Simulation summary

- Ga3AlN2Sb2 (space group #35): r2SCAN-L V/N 18.7 A^3/atom
- AuCuAg (space group #156): HSEsol (remark: doubtful) mean carrier speed at the Fermi energy 13.06 10⁵ m/s
- 2H-zinc monosulfide: r²SCAN isotropic average of the lattice thermal conductivity tensor at room temperature 36.08 W/(m K), lattice thermal conductivity κ_⊥ (normal to c) at room temperature 35.17 W/(m K), c-axis lattice thermal conductivity at room temperature 37.91 W/(m K), Tr(κ_L)/3 at room temperature with zero isotopic mass variance 40.11 W/(m K); vs experimental value: ZnS (F-43m): thermal conductivity = 18.6 W/(m K) (polycrystal, 99.99% dense, 300 K, steady-state longitudinal heat flow); ZnS (cubic, F-43m): thermal conductivity = 0.27 W/(cm K), or 27 W/(m K) (300 K); ZnS (wurtzite, P63mc): thermal conductivity = 27 W/(m K) (in the basal plane)
- europium oxide chloride (EuOCl) (space group #166): GGA-PBEsol V/N 20.6 A^3/atom; vs experimental value: EuOCl (P4/nmm): volume = 17.54 Å³/atom (diffraction)
- TaIn3 (space group I4/mmm): optB88-vdW ΔH_f 0.32 eV/atom
- Mg3Sb2 (space group P-3m1): r²SCAN (remark: without LO-TO splitting) ω_max(Γ) 251 1/cm
- Pt2AgAu5 (space group I4/mmm): TM V/N 16.5 A^3/atom
- Pb2SiGe3 (space group #8), under 2 GPa: r2SCAN+SOC V/N 26.7 A^3/atom
- Sr3AlIn2 (space group #123): PET-OMat-S (machine-learned potential) V/N 32.8 A^3/atom
- LuInNb2O8 (space group #8): r2SCAN+D3(BJ)-ATM theoretical E_gap 3.86 eV
- TbFe2B2 (space group #139): r²SCAN (remark: doubtful: it relaxed to a cell whose proportions differ from the given one's by over 8%) theoretical E_gap 0.00 eV
- LaNiSiN (space group P4/nmm): r²SCAN V/N 15.2 A^3/atom
- In2Al2SbAs3 (space group #115): LAK (remark: doubtful) reciprocal of the direction-averaged inverse hole effective mass 0.167 m_e
- AgHg2GaS4 (space group #121), +1% biaxial strain parallel to (001): GGA-PBEsol (remark: without LO-TO splitting) ω_max(Γ) 327 1/cm
- Sn7GeAs8Se8 (space group #3): r2SCAN+D3(BJ) theoretical density 5.119 g/cm³, average nearest-neighbor distance 2.490 Å, unit-cell parameter a 5.352 Å, b lattice parameter 11.94 Å, c lattice constant 10.83 Å, cell angle beta (conventional cell) 90.00 degrees
- Mg2LaBiO6 (space group #148): SevenNet-l3i5 (machine-learned potential) elastic constant C44 55.93 GPa, ν_VRH 0.281, polycrystalline longitudinal sound velocity 5.828 km/s, speed of sound (shear waves, polycrystal) 3.215 km/s, Debye temperature derived from elastic moduli 440.4 K
- BaSrS2O8 (space group R-3), on the lattice of BaSrSe2O8: r2SCAN+D3(BJ) ε(0) 9.8
- Al2BAs3 (space group #156), -1% [0001] uniaxial strain: GGA-PBEsol frequency of the lowest Γ-point optical mode (negative values denote imaginary frequencies) 60.24 1/cm, isotropic average of the lattice thermal conductivity tensor at room temperature 28.12 W/(m K), lattice thermal conductivity κ_⊥ (normal to c) at room temperature 30.29 W/(m K), c-axis lattice thermal conductivity at room temperature 23.78 W/(m K), Tr(κ_L)/3 at room temperature with zero isotopic mass variance 28.29 W/(m K)
- LaMnSi2 (space group #63): HSE ΔH_f -0.64 eV/atom
- Sr4Se2BrCl3 (space group #8): r2SCAN+SOC V/N 31.5 A^3/atom
- SrZnAsH (space group #156): WC electron effective mass 0.12 m_e
- cubic BaF2 (space group Fm-3m), started as fluorite: r²SCAN ΔH_f -4.18 eV/atom; vs experimental value: formation enthalpy = -1207.1 kJ/mol (298 K)
- zinc blende magnesium selenide, +2.4% biaxial strain parallel to (111): DFT-LDA strain energy per atom 7.506 meV atom⁻¹, average in-plane stress (tensile positive) 1.998 GPa
- BaIrGeO6 (space group P312): DFT-LDA (remark: not the ground state) N(E) within ~0.2 eV of E_F 0.782 states/eV per atom, spin polarisation near the Fermi level 11.34 %, max. atomic spin moment m_s 0.237 Bohr magnetons
- lime (CaO), -1% biaxial strain parallel to (111): MS0 strain energy per atom 2.418 meV atom⁻¹, average in-plane stress (tensile positive) -2.638 GPa
- In3AlP2Sb2 (space group #156): MACE-MPA-0 (machine-learned potential) V/N 29.2 A^3/atom
- NiAs-type scandium monotelluride, +1% [1-100] uniaxial strain: r²SCAN N(E) within ~0.2 eV of E_F 0.783 states/eV per atom, strain energy per atom 0.649 meV atom⁻¹, uniaxial tensile stress (negative in compression) 0.610 GPa
- magnesium telluride (MgTe) (space group #136), under 1 GPa: GGA-PBEsol V/N 33.8 A^3/atom; vs experimental value: MgTe (P63mc) at ambient pressure: volume = 33.00 Å³/atom (diffraction)
- Cs4Au2PSb (space group #38): PET-MAD-S 1.6 (machine-learned potential) (remark: without LO-TO splitting) ω_max(Γ) 299 1/cm
- In4GaP3Bi2 (space group Imm2): WC (remark: doubtful: it includes the strain energy of another functional's geometry) ΔH_f -0.04 eV/atom
- Ba3Ti2S6 (space group #139), -1% biaxial strain parallel to (001): HSE (remark: doubtful: the run may have ended in a false, metastable or unconverged electronic or spin state) N(E) within ~0.4 eV of E_F 0.455 states/eV per atom, spin polarisation near the Fermi level 39.86 %, max. atomic spin moment m_s 0.222 Bohr magnetons
- Cs3KRb2Au3Cl3 (space group #8): optB88-vdW electron effective mass 0.44 m_e